Calculated properties

Compound; Symmetry; Case; Method; Result; experiment
CdSnSb2; -; (110) film, about 14 Å thick; GGA-PBEsol; "lattice parameter along the a axis 7.929 Å; unit cell dimension b 7.929 Å; mean nearest-neighbour distance 2.791 Å; thickness d from the bottommost to the topmost atom 12.46 Å"; -
W2Mo2STe7; P3m1; -; r2SCAN+rVV10; "lattice parameter along the a axis 3.488 Å; lattice parameter c 28.01 Å"; -
SrMgAu; Pnma; -; r²SCAN; "lattice parameter along the a axis 7.795 Å; unit cell dimension b 4.486 Å; lattice parameter c 9.014 Å; density ρ 6.510 g/cm3; mean nearest-neighbour distance 2.987 Å; separation of the closest pair of atoms 2.859 Å"; -
Y2ZnSn; P-1; -; r²SCAN; "lattice parameter along the a axis 4.223 Å; unit cell dimension b 6.000 Å; lattice parameter c 8.604 Å"; -
Ba2LaTaO6; R-3; selenium dopant on an oxygen site, on 1 of 18 sublattice sites; HSE06; "lattice parameter along the a axis 6.121 Å; lattice parameter c 15.26 Å; ⟨dNN⟩ at the dopant site 2.702 Å; relative change in volume per atom 4.676 %"; -
GaBiTe2; R-3m; -; r²SCAN; "lattice parameter along the a axis 4.462 Å; lattice parameter c 22.00 Å"; -
BaAl2Ti2O8; P-3; -; HSE06; "lattice parameter along the a axis 5.534 Å; lattice parameter c 8.023 Å; density ρ 3.238 g/cm3; mean nearest-neighbour distance 1.831 Å; separation of the closest pair of atoms 1.734 Å"; -
TaVO5; Pnma; Ru substituting for V, 1 in 4; r²SCAN; "lattice parameter along the a axis 11.89 Å; unit cell dimension b 5.561 Å; lattice parameter c 7.023 Å; ⟨d⟩ from the doped site to its 4 NNs 1.792 Å; relative change in volume per atom 0.828 %"; -
alpha-quartz GeO2; P3121; -; HSE06; "lattice parameter along the a axis 5.064 Å; lattice parameter c 5.697 Å; density ρ 4.120 g/cm3; mean nearest-neighbour distance 1.739 Å; separation of the closest pair of atoms 1.739 Å"; a = 4.972, c = 5.648 Å (quartz type), density 4.228 g/cm³ (α-quartz type, 298 K)
TiAl2; I41/amd; -; r²SCAN; "lattice parameter along the a axis 3.948 Å; lattice parameter c 24.17 Å"; a = 3.971, c = 24.313 Å (powder, X-ray diffraction)
Hf2TaGe2; P4/mbm; -; r²SCAN; "lattice parameter along the a axis 6.913 Å; lattice parameter c 3.724 Å; density ρ 12.75 g/cm3; mean nearest-neighbour distance 2.633 Å; separation of the closest pair of atoms 2.552 Å"; -
MgCd7Se3Te5; Cm; -; r²SCAN; "lattice parameter along the a axis 14.74 Å; unit cell dimension b 9.011 Å; lattice parameter c 7.814 Å"; -
FeGa3 (iron trigallide); P42/mnm; beryllium dopant on a gallium site (2-fold site), on 1 of 24 sublattice sites; GGA-PBEsol; "lattice parameter along the a axis 6.148 Å; lattice parameter c 6.435 Å; ⟨d⟩ from the doped site to its 2 NNs 2.274 Å; relative change in volume per atom -1.291 %"; -
CdHg3Zn4Te8; Pmm2; -; r²SCAN; "lattice parameter along the a axis 4.472 Å; unit cell dimension b 8.969 Å; lattice parameter c 12.72 Å"; -
Cs2NbSBr5; I4mm; phosphorus dopant on a sulfur site, on 1 of 4 sublattice sites; r²SCAN; "lattice parameter along the a axis 7.584 Å; lattice parameter c 11.05 Å; ⟨dNN⟩ at the dopant site 2.282 Å; relative change in volume per atom 0.350 %"; -
Ti3Mo3Ru7; R3m; Hf substituting for Mo (next to 4 Mo and 12 Ru), 1 in 12; r²SCAN; "lattice parameter along the a axis 5.088 Å; lattice parameter c 26.38 Å; ⟨d⟩ from the doped site to its 16 NNs 3.038 Å; relative change in volume per atom 0.874 %"; -
Ga7As6Sb; Cm; sulfur dopant on an arsenic site (site 1 of 3), on 1 of 12 sublattice sites; r²SCAN; "lattice parameter along the a axis 7.040 Å; unit cell dimension b 28.43 Å; lattice parameter c 4.068 Å; ⟨d⟩ from the doped site to its 4 NNs 2.489 Å; relative change in volume per atom 0.666 %"; -
PtAg3Zn4; -; slab model of the (110) surface, ≈8-Å-thick layer; GGA-PBEsol; "lattice parameter along the a axis 4.086 Å; unit cell dimension b 14.24 Å; mean nearest-neighbour distance 2.646 Å; thickness d from the bottommost to the topmost atom 6.407 Å"; -
La4PdAg3; Pmm2; -; r²SCAN; "lattice parameter along the a axis 4.040 Å; unit cell dimension b 4.892 Å; lattice parameter c 11.35 Å"; -
chalcopyrite-type CuPN2; -; rhodium dopant on a phosphorus site, 6.25% Rh substitution; HSE06; "lattice parameter along the a axis 4.493 Å; lattice parameter c 7.723 Å; ⟨d⟩ from the doped site to its 4 NNs 1.904 Å; relative change in volume per atom 1.446 %"; -
Zr5Te6; P-3m1; ruthenium dopant on a zirconium site (site 1 of 4), on 1 of 15 sublattice sites; r²SCAN; "lattice parameter along the a axis 11.82 Å; lattice parameter c 7.124 Å; ⟨d⟩ from the doped site to its 6 NNs 3.043 Å; relative change in volume per atom -0.389 %"; -
Nb2MoN3; P-6m2; -; r²SCAN; "lattice parameter along the a axis 2.949 Å; lattice parameter c 16.65 Å"; -
KCN6O2; P-1; boron dopant on a carbon site, on 1 of 4 sublattice sites; HSE06; "lattice parameter along the a axis 5.128 Å; unit cell dimension b 7.094 Å; lattice parameter c 8.663 Å; ⟨d⟩ from the doped site to its 3 NNs 1.479 Å; relative change in volume per atom 0.842 %"; -
In4Ga3As7; Cm; -; r²SCAN; "lattice parameter along the a axis 18.21 Å; unit cell dimension b 4.181 Å; lattice parameter c 10.26 Å"; -